## Y2SeO6 in I-42m
MACE-MPA-0 (machine-learned potential) results
remark: without LO-TO splitting
highest-frequency Γ mode without LO–TO splitting: 879 1/cm

## BeZn3S4 in P-43m
PBEsol results
remark: without LO-TO splitting
highest-frequency Γ mode without LO–TO splitting: 507 1/cm

## LaGa2 in P6/mmm, +2% uniaxial strain along [1-100], other dimensions held
HISS results
remark: without LO-TO splitting
highest-frequency Γ mode without LO–TO splitting: 250 1/cm

## ScIrPdB2 in I-4m2
HSE06 results
remark: without LO-TO splitting
highest-frequency Γ mode without LO–TO splitting: 665 1/cm

## AsAl3N2P2 in P3m1
PET-OMat-S (machine-learned potential) results
remark: without LO-TO splitting
highest-frequency Γ mode without LO–TO splitting: 640 1/cm

## C5H9NO3S in P1, 4.5 GPa
HSE06+D3(BJ) results
remark: without LO-TO splitting
highest-frequency Γ mode without LO–TO splitting: 3493 1/cm
experiment: C5H9NO3S (P1) at ambient pressure: highest zone-centre phonon 3390 cm⁻¹ (FTIR)

## CaNi2Pd2Pb6 in Amm2
PBEsol results
remark: without LO-TO splitting
highest-frequency Γ mode without LO–TO splitting: 153 1/cm

## CoPt3Pd4 in C2/m
EAM (force field) results
remark: without LO-TO splitting
highest-frequency Γ mode without LO–TO splitting: 239 1/cm

## Ga5AlAs2Sb4 in C2
PET-MAD-S 1.6 (machine-learned potential) results
remark: without LO-TO splitting
highest-frequency Γ mode without LO–TO splitting: 335 1/cm

## BaHfNb2O8 in P-3m1
PBEsol results
remark: without LO-TO splitting
highest-frequency Γ mode without LO–TO splitting: 953 1/cm

## CaTiIrAl in F-43m
PBEsol results
remark: without LO-TO splitting
highest-frequency Γ mode without LO–TO splitting: 326 1/cm

## LiTlO in P63mc
MACE-MPA-0+D3(BJ) (machine-learned potential) results
remark: without LO-TO splitting
highest-frequency Γ mode without LO–TO splitting: 427 1/cm

## Mg4PdRh in Cmmm
PET-OMat-S (machine-learned potential) results
remark: without LO-TO splitting
highest-frequency Γ mode without LO–TO splitting: 304 1/cm

## C5H8NO3PS in P21/c, 1.5 GPa
HSE06+D3(BJ) results
remark: without LO-TO splitting
highest-frequency Γ mode without LO–TO splitting: 3256 1/cm

## Ti2W2AgCu5 in P4mm
PET-OMat-S (machine-learned potential) results
remark: without LO-TO splitting
highest-frequency Γ mode without LO–TO splitting: 275 1/cm

## Mg4CuSe5 in Immm
MACE-MPA-0 (machine-learned potential) results
remark: without LO-TO splitting
highest-frequency Γ mode without LO–TO splitting: 255 1/cm

## CoCuO4 in I41md
PET-OMat-S (machine-learned potential) results
remark: without LO-TO splitting
highest-frequency Γ mode without LO–TO splitting: 645 1/cm

## sodium lanthanum titanate in R3
SevenNet-0+D3(BJ) (machine-learned potential) results
remark: without LO-TO splitting
highest-frequency Γ mode without LO–TO splitting: 799 1/cm

## ordered Ba0.25Sr0.25Ca0.5ZnSi in C2/m
PET-MAD-S 1.6 (machine-learned potential) results
remark: without LO-TO splitting
highest-frequency Γ mode without LO–TO splitting: 311 1/cm

## K2UO4 in I4/mmm, +2% biaxial strain in the (100) plane
r²SCAN results
remark: without LO-TO splitting
highest-frequency Γ mode without LO–TO splitting: 679 1/cm

## Cd2GeO4 in I4/mmm
vdW-DF-C09 results
remark: without LO-TO splitting
highest-frequency Γ mode without LO–TO splitting: 739 1/cm

## MgPdAu6 in I4/mmm
PBEsol results
remark: without LO-TO splitting
highest-frequency Γ mode without LO–TO splitting: 259 1/cm

## Sr2Ca2Sb2S in I4/mmm
PET-OMAD-S (machine-learned potential) results
remark: without LO-TO splitting
highest-frequency Γ mode without LO–TO splitting: 415 1/cm

## NbWAu8 in P4/m
MACE-MPA-0 (machine-learned potential) results
remark: without LO-TO splitting
highest-frequency Γ mode without LO–TO splitting: 149 1/cm

## NbTi3P2 in I4mm
PBEsol results
remark: without LO-TO splitting
highest-frequency Γ mode without LO–TO splitting: 410 1/cm

## CoNi3 in I4/mmm
LDA results
remark: without LO-TO splitting
highest-frequency Γ mode without LO–TO splitting: 300 1/cm

## La2NiP in Pnma
SevenNet-0 (machine-learned potential) results
remark: without LO-TO splitting
highest-frequency Γ mode without LO–TO splitting: 263 1/cm

## YLuFe2In4 in Amm2
MACE-MPA-0 (machine-learned potential) results
remark: without LO-TO splitting
highest-frequency Γ mode without LO–TO splitting: 180 1/cm

## beta-InSe in P63/mmc, at 2 GPa
HSE06+D3 results
remark: without LO-TO splitting
highest-frequency Γ mode without LO–TO splitting: 239 1/cm
experiment: InSe (P63/mmc) at ambient pressure: highest zone-centre phonon 227 cm⁻¹ (micro-Raman at room temperature)

## Ti4Mo3 in Cm
PBEsol results
remark: without LO-TO splitting
highest-frequency Γ mode without LO–TO splitting: 264 1/cm

## Tl3AsSe3 in R3m, +2.25% uniaxial strain along [1-100]
PBEsol results
remark: without LO-TO splitting
highest-frequency Γ mode without LO–TO splitting: 233 1/cm

## carbon disulfide in P42/mnm, +2.25% biaxial strain parallel to (001), zero out-of-plane strain
rVV10 results
remark: without LO-TO splitting
highest-frequency Γ mode without LO–TO splitting: 1479 1/cm
experiment: unstrained CS2 (Cmce): highest zone-centre phonon 1530 cm⁻¹ (ATR infrared)